DFT results

BiLi2O6V (R3, No. 146), fixed Li2NbBiO6 cell by B3LYP -> computed lowest direct bandgap 2.767 eV
Cl6NiRu, isolated sheet, +0.5% equibiaxial in-plane strain by DFT-LDA -> VBM depth below vacuum 6.27 eV
InTaC2 (P63mc), on the lattice of InVC2 by SCAN -> computed lowest direct bandgap 1.400 eV
Cr2K3NaO8 (P-3m1, No. 164), ε_biax = -1% in the (10-10) plane by CHGNet 0.3.0 (machine-learned potential) -> atomic volume 16.9 A^3/atom [experiment: unstrained Cr2K3NaO8 (P-3m1): volume = 15.97 Å³/atom (diffraction)]
Zn2SSe (Amm2), on the lattice of Sn2SSe by rev-vdW-DF2 -> computed bandgap 0.00 eV
AlInMgO4 (R3m, No. 160) by SevenNet-0 (machine-learned potential) -> minimum optical phonon frequency ω_min at the Γ point (imaginary modes negative) 111.4 cm^-1
Co2IrNi (P4/mmm, No. 123), 4 GPa by WC -> net spin moment 0.96 μ_B/atom
CuAl5 (Pmmn), at 1.5 GPa by DFT (PBEsol) -> atomic volume 15.1 A^3/atom
Ga2NP (P-4m2, No. 115) by DFT (PBE) -> atomic volume 16.0 A^3/atom
O5TaV (P2_1/m, No. 11), ε_biax = -1.2% in the (001) plane by DFT (PBEsol) -> longest V bond length in the first coordination shell 2.015 Å, perpendicular strain ε⊥ along the (001) normal 0.981 %
sulvanite-type copper vanadium telluride by DFT (PBEsol) -> computed bandgap 0.54 eV
Heusler FeRu2Sn by AM05 -> density of states N(E) averaged over approximately EF ± 0.2 eV 0.690 states/eV per atom, average vF 3.296 10⁵ m/s, spin polarization near the Fermi level 53.76 %, GH 96.27 GPa, Hill Young's modulus EH 252.3 GPa, stiffness matrix element C11 318.2 GPa
F4FeLi (I4_1/amd, No. 141), 2.5 GPa by mBJ (remark: not the ground state) -> net spin moment 0.83 μ_B/atom
TaAs (P63/mmc) by PET-OMat-S (machine-learned potential) -> incompressibility 166 GPa
S3SeSnTi (P3m1, No. 156) by MACE-MPA-0+D3(BJ) (machine-learned potential) -> stiffness matrix element C44 9.06 GPa, isotropic Poisson ratio (VRH) 0.239
indium monoselenide (InSe), isolated sheet by LAK -> electron affinity 4.37 eV
CuMnSb (I-4m2), +2% uniaxial strain along [001], other dimensions held by DFT (PBEsol) -> net spin moment 0.00 μ_B/atom
cubic Cs3AlF6 (Fm-3m), +1% uniaxial strain along [111] by RPBE -> computed lowest direct bandgap 6.181 eV
Hg5Se2Te3 (I-4m2, No. 119) by DFT (PBEsol) (remark: without LO-TO splitting) -> maximum zone-center phonon frequency (no LO-TO splitting) 154 cm^-1
hexagonal GST124 (R-3m, No. 166) by DFT (PBE) -> formation energy per atom 0.01 eV per atom [experiment: formation enthalpy = -79.14 kJ/mol (layered tetradymite-like, 298 K, silver-saturated, extrapolated from 455-505 K, EMF of galvanic cells)]
Al3As2Sb (P3m1, No. 156), fixed Ga3As2Sb cell by PET-MAD-S 1.6 (machine-learned potential) -> minimum optical phonon frequency ω_min at the Γ point (imaginary modes negative) 54.78 cm^-1
calcium hydride (CaH2) (Fm-3m, No. 225), 1.5 GPa by vdW-DF-C09 (remark: without LO-TO splitting) -> maximum zone-center phonon frequency (no LO-TO splitting) 1001 cm^-1
F2OSn2 (C2/m, No. 12), ε_biax = +0.5% in the (001) plane by r2SCAN+rVV10 (remark: doubtful: the k-points may have missed a band edge, or a crossing of bands) -> mh* (harmonic average over directions) 0.936 m_0
CrMo2N4Nb (P2/m, No. 10), ε_biax = +3% in the (100) plane by DFT (PBE) -> density of states N(E) averaged over approximately EF ± 0.2 eV 0.444 states/eV per atom, spin polarization near the Fermi level -2.90 %, largest single-site spin moment (m_max) 1.523 μ_B, strain energy Es 29.27 meV per atom, average in-plane stress (σxx + σyy)/2 (tensile > 0) 16.98 GPa
hcp Sn (P63/mmc) by GFN1-xTB (tight binding) -> total energy with respect to the Pm-3m structure -713.1 meV per atom
HfZrGe2O8 (I-4m2), -1.5% biaxial strain in the (001) plane by DFT (PBEsol) (remark: without LO-TO splitting) -> maximum zone-center phonon frequency (no LO-TO splitting) 915 cm^-1
SrCd3F8 (Pm-3m), at 8 GPa by DFT (PBE) -> computed bandgap 3.64 eV
Mg2Zn3O5 (Cm) by SCAN (remark: doubtful: it includes the strain energy of another functional's geometry) -> formation energy per atom -2.17 eV per atom
Ba2CrO6W (I4/mmm, No. 139) by PBE+U -> formation energy per atom -2.74 eV per atom
Co3NiRuSi10 (Imm2, No. 44) by r2SCAN meta-GGA -> longest Co bond length in the first coordination shell 2.318 Å
Pb2HfTiO6 (P4mm), +3% biaxial strain in the (001) plane by DFT-LDA -> atomic volume 13.4 A^3/atom
C2Ge2Si3Sn (Pm, No. 6), 10 GPa by GFN1-xTB (tight binding) (remark: doubtful: it relaxed to a cell whose proportions differ from the given one's by over 8%) -> computed bandgap 0.00 eV